Calculated properties

* bismuth selenochloride [Pmmn, No. 59]: rVV10 formation energy -0.7 eV/atom
* intermetallic Ir₂CuAl₄ [R-3m, No. 166]: r²SCAN+rVV10+SOC density of states within about 0.2 eV of the Fermi level 0.219 states/eV per atom
* intermetallic V₄Nb₃ [I4/mmm, No. 139]: r2SCAN (remark: without LO-TO splitting) highest zone-center phonon frequency 249 cm-1
* ordered InAs₀.₂Sb₀.₈ [I-4m2, No. 119]: PBEsol elastic constant C44 27.51 GPa, Poisson's ratio (Hill average) 0.296, Vickers hardness (empirical estimate) 3.180 GPa, longitudinal speed of sound in a polycrystal 3.588 km/s, transverse speed of sound in a polycrystal 1.930 km/s, elastic Debye temperature 199.3 K
* AlB2N3 [Imm2], -1.5% uniaxial strain along [010], other dimensions held: HSE06+BSE refractive index at 589 nm with excitons 2.159
* ordered Al₀.₇₅In₀.₂₅P₀.₂₅As₀.₂₅Sb₀.₅ [Amm2, No. 38]: r2SCAN (remark: without LO-TO splitting) highest zone-center phonon frequency 381 cm-1
* M'-type gadolinium tantalate, +4.5% shear strain between [010] and [100]: PBEsol (remark: without LO-TO splitting) highest zone-center phonon frequency 794 cm-1
* barium silver bromide BaAgBr₃ [C2/m, No. 12]: PBEsol hole mass (harmonic mean over directions) 0.840 m_e, shear modulus (Hill average) 8.48 GPa, Young's modulus (Hill average) 22.64 GPa, highest zone-centre vibration of the computed cell 165.2 cm⁻¹, Poisson's ratio (Hill average) 0.336, longitudinal speed of sound in a polycrystal 2.624 km/s
* beryllium mercury zinc sulfide Be₃Hg₂ZnS₆ [P3m1, No. 156]: MS0 volume 19 Å³/atom
* copper magnesium arsenide CuMgAs [P6₃mc, No. 186]: HSE06 shear modulus (Hill average) 29.32 GPa, Young's modulus (Hill average) 75.80 GPa, elastic constant C11 151.2 GPa, elastic constant C12 40.01 GPa, elastic constant C13 25.72 GPa, elastic constant C33 86.38 GPa
* dicobalt carbide [Pnnm, No. 58], -2.25% biaxial strain in the (001) plane, other dimensions held: PET-OMat-S (machine-learned potential) lowest optical phonon at the zone centre (negative if imaginary) 153.6 cm⁻¹
* intermetallic Mg₄PdTl [I422, No. 97]: LDA (remark: without LO-TO splitting) highest zone-center phonon frequency 266 cm-1
* lanthanum titanium indium carbide LaTi₂InC [P4/mmm, No. 123]: r2SCAN formation energy -0.3 eV/atom
* Pd [Fm-3m], +1.5% biaxial strain in the (111) plane, other dimensions held: LDA resistivity times mean free path, ρλ (in the basal plane) 4.330 10⁻¹⁶ Ω m², resistivity times mean free path, ρλ (along c) 3.848 10⁻¹⁶ Ω m², energy relative to the unstrained cell 9.643 meV/atom, mean in-plane stress, positive in tension 7.057 GPa
* LaYCu2S4 [P-3m1], +1.5% biaxial strain in the (11-20) plane: PBEsol (remark: without LO-TO splitting) highest zone-center phonon frequency 426 cm-1
* K₂AgSbO₄ [I-4, No. 82], on the lattice of K2NaSbO4: PBEsol lowest optical phonon at the zone centre (negative if imaginary) -35.50 cm⁻¹
* intermetallic Ni₄Zn₃Al [I4/mmm, No. 139], on the lattice of Pt4Zn3Al: LDA calculated band gap 0.0 eV
* intermetallic CaRhZn₅ [P4/mmm, No. 123]: LDA density of states within about 0.2 eV of the Fermi level 0.476 states/eV per atom
* WC-type MoN [P-6m2], +2.25% shear strain between [1-100] and [11-20]: LDA calculated band gap 0.0 eV; vs measured: unstrained MoN (hexagonal, ordered, P63mc): band gap 0 eV (a metal, no gap)
* barium silver antimonide BaAgSb [P-6m2, No. 187]: PET-OMAD-S (machine-learned potential) volume 31 Å³/atom; vs measured: BaAgSb (P63/mmc): volume 30.99 Å³/atom (diffraction)
* hafnium nitride Hf₄N [Cmmm, No. 65]: MACE-MPA-0 (machine-learned potential) formation energy -0.8 eV/atom
* Au2GaAlO4 [Pmma]: BLYP+D3 formation energy -1.7 eV/atom
* Sc4GaN5 [I4/m]: LDA (remark: doubtful: it includes the strain energy of another functional's geometry) formation energy -1.9 eV/atom
* RbTaSI₄ [C2, No. 5]: r²SCAN+D3(BJ)+SOC formation energy -1.2 eV/atom
* Be5STe4 [R3m]: HSE06 lowest optical phonon at the zone centre (negative if imaginary) 50.61 cm⁻¹
* ordered Ga₀.₇₅Al₀.₂₅N [P-43m, No. 215], +1.6% biaxial strain in the (001) plane: DD-r²SCANH calculated smallest direct gap 3.873 eV; vs measured: Ga0.75Al0.25N (alloy, P63mc): band gap 3.95 eV (film, 106 nm, 300 K, spectroscopic ellipsometry)
* Na₂H₂ClF₃ [Pm, No. 6], +3% biaxial strain in the (001) plane: r2SCAN lowest optical phonon at the zone centre (negative if imaginary) 64.47 cm⁻¹
* ordered GeS₀.₂₅Se₀.₅Te₀.₂₅ [P2/m, No. 10]: PBEsol bulk modulus 64 GPa
* CIN [R3m, No. 160], at 1 GPa: r²SCAN+D3(BJ) lowest optical phonon at the zone centre (negative if imaginary) 152.7 cm⁻¹
* ordered CdPbS₀.₅SeTe₀.₅ [Amm2, No. 38]: PBEsol+D3 hole mass (harmonic mean over directions) 0.572 m_e
* sodium zinc arsenate [I-4, No. 82], +2% uniaxial strain along [100]: r2SCAN lowest optical phonon at the zone centre (negative if imaginary) 103.3 cm⁻¹, mean electronic relative permittivity 2.765, long-wavelength refractive index (mean over directions) 1.663
* Hf₃NbC₂N₂ [P4mm, No. 99]: MACE-MPA-0 (machine-learned potential) (remark: without LO-TO splitting) highest zone-center phonon frequency 573 cm-1